{"compound": "PdIr3Zr4", "space_group": "No. 6", "method": "DFT (r2SCAN)", "formation enthalpy [eV/atom]": -0.91}
{"compound": "Cu3Si", "space_group": "No. 139", "method": "DFT (r2SCAN)", "formation enthalpy [eV/atom]": -0.04, "experiment": "Cu3Si (phase not stated): formation enthalpy -13.6 kJ/mol"}
{"compound": "In2Au2Mg5", "space_group": "No. 64", "method": "DFT (r2SCAN)", "formation enthalpy [eV/atom]": -0.30}
{"compound": "TiHfO4", "space_group": "No. 1", "method": "DFT (r2SCAN)", "formation enthalpy [eV/atom]": -3.54, "experiment": "TiHfO4 (orthorhombic alpha-PbO2 type, disordered, Pbcn): formation enthalpy -2034 kJ/mol (powder, 298 K, oxide-melt solution calorimetry with tabulated oxide enthalpies)"}
{"compound": "AlInY", "space_group": "No. 187", "method": "DFT (r2SCAN)", "formation enthalpy [eV/atom]": -0.53}
{"compound": "C11H15Cl2NO6", "space_group": "No. 2", "method": "r²SCAN+rVV10", "formation enthalpy [eV/atom]": -0.42}
{"compound": "Ni3Pt4Sn", "space_group": "I4/mmm", "method": "DFT (r2SCAN)", "formation enthalpy [eV/atom]": -0.22}
{"compound": "AgNa2KO2", "space_group": "No. 58", "method": "DFT (r2SCAN)", "formation enthalpy [eV/atom]": -1.12}
{"compound": "Pd4TiZr2As4", "space_group": "No. 6", "method": "DFT (r2SCAN)", "formation enthalpy [eV/atom]": -0.85}
{"compound": "Ga3InSr2", "space_group": "No. 8", "method": "DFT (r2SCAN)", "formation enthalpy [eV/atom]": -0.55}
{"compound": "Ni2BiSe2", "space_group": "No. 194", "method": "r²SCAN+rVV10", "formation enthalpy [eV/atom]": -0.20}
{"compound": "VAg2SrS4", "space_group": "No. 23", "method": "DFT (r2SCAN)", "formation enthalpy [eV/atom]": -1.02}
{"compound": "AgCu2InF8", "space_group": "I-4", "method": "r²SCAN+U", "formation enthalpy [eV/atom]": -2.00}
{"compound": "C20H14N2O8", "space_group": "No. 2", "method": "r²SCAN+rVV10", "formation enthalpy [eV/atom]": -0.29}
{"compound": "Ni4MgLa2As3", "space_group": "No. 115", "method": "DFT (r2SCAN)", "formation enthalpy [eV/atom]": -0.81}
{"compound": "AgSe2Cl", "space_group": "No. 14", "method": "r²SCAN+rVV10", "formation enthalpy [eV/atom]": -0.31}